First-principles data

Al1 Co2 Ga1 Mn2 Rh2 (No. 115), m/n superlattice, m = 1, n = 1; HSE06; net moment 1.3 μB/atom
intermetallic Mn2CoIrPt4 (No. 123), m/n superlattice, m = 1, n = 1; HSE06; net moment 1.3 μB/atom
SrCaVO3 (P2/c), 2 + 2 superlattice; HSE06 (remark: not the ground state); net moment 0.5 μB/atom
MnCdSe2 (manganese cadmium selenide) (No. 164), m/n superlattice, m = 3, n = 3; HSE06 (remark: not the ground state); net moment 1.2 μB/atom
intermetallic Fe3Al (No. 225); LDA (VWN); net moment 1.4 μB/atom; vs experiment: saturation moment per atom 1.3 μB
Ti3Pb (Pm-3n); r²SCAN+rVV10; net moment 0.9 μB/atom
intermetallic CrRuFeGa (No. 216); N12; net moment 0.3 μB/atom
MnPtSe4 (manganese platinum selenide) (No. 12); rMGGAC; net moment 0.5 μB/atom
intermetallic Pt2Pd2Fe3Co3 (No. 25), m/n superlattice, m = 1, n = 1; HSE06; net moment 1.7 μB/atom
Gd1 K1 S1 Se1 (No. 10); LC-ωPBE; net moment 1.8 μB/atom
intermetallic TiWCoCu (No. 6); BEEF-vdW (remark: doubtful); net moment 0.1 μB/atom
GdLuO3 (gadolinium lutetium oxide) (No. 156), m/n superlattice, m = 1, n = 1; MVS; net moment 1.4 μB/atom
NbVTe4 (niobium vanadium telluride) (No. 164), m/n superlattice, m = 1, n = 1; rev-vdW-DF2; net moment 0.2 μB/atom
intermetallic MnPd4Cu3 (No. 123); r2SCAN; net moment 0.6 μB/atom
Heusler MnCo2Si (Fm-3m); mBEEF; net moment 1.2 μB/atom; vs experiment: saturation moment per atom 1.25 μB (Heusler L2_1, low temperature magnetometry)
O1 Te1 U1 (No. 129); PBEsol; net moment 0.7 μB/atom
intermetallic Ru2NiPt8Au (No. 25), m/n superlattice, m = 1, n = 1; HSE06; net moment 0.8 μB/atom
Co2 Fe1 Ga2 Ir2 Zn1 (No. 99), m/n superlattice, m = 1, n = 1; PBEsol; net moment 0.6 μB/atom
Mn3Fe3Ge2 (manganese iron germanide) (No. 59), m/n superlattice, m = 2, n = 2; PBEsol (remark: doubtful); net moment 0.7 μB/atom
intermetallic CoPdNi2 (No. 166); PBEsol; net moment 0.8 μB/atom
NdCo2In (Pmma); PBEsol; net moment 1.3 μB/atom
Fe2Pt3Ni (P4/mmm); r²SCAN+rVV10; net moment 1.4 μB/atom
intermetallic IrFe2Co2Ni (No. 3), m/n superlattice, m = 1, n = 1; r2SCAN; net moment 1.7 μB/atom
As1 Dy2 O8 V1 (No. 119), m/n superlattice, m = 1, n = 1; HSE06; net moment 0.8 μB/atom